Computed values

We ran PET-MAD-S 1.6 (machine-learned potential) on GaAl3Sb4 (Pmm2) and found that its E_f is 0.05 eV/atom.
We ran GFN1-xTB (tight binding) on SnGe (R3m) (+3% biaxial strain in the (0001) plane) and found that its volume is 29.8 A^3/atom.
We ran PET-OMat-S (machine-learned potential) on alpha-N4Si3 (+0.5% (0001) biaxial strain) and found that its volume is 10.7 A^3/atom. Experiment gives unstrained N4Si3 (P31c) a volume of 10.49 Å³/atom (diffraction).
When orthorhombic NbW3 (Cmmm, #65) (+3% biaxial strain in (001), no Poisson relaxation) is calculated with MACE-MPA-0 (machine-learned potential), the strain-induced change in total energy is 60.17 meV/atom and the avg. in-plane stress (+ = tension) is 17.59 GPa.
We ran HSE06@PBE on Pb3Cd2Se5 (C2/m) (+1% biaxial strain in the (001) plane) and found that its calculated minimum direct band gap is 1.579 eV.
When orthorhombic CoCu3MnPd3 (Pmm2, #25) is calculated with DFT-PBEsol, the total magnetic moment per atom is 0.87 μB per atom.
We ran DFT-PBEsol on CNb2P MAX phase and found that its E_f is -0.90 eV/atom.
We ran DFT-r2SCAN on rhombohedral Cd4HgS3Se2 (R3m, #160) and found that its calculated minimum direct band gap is 0.565 eV.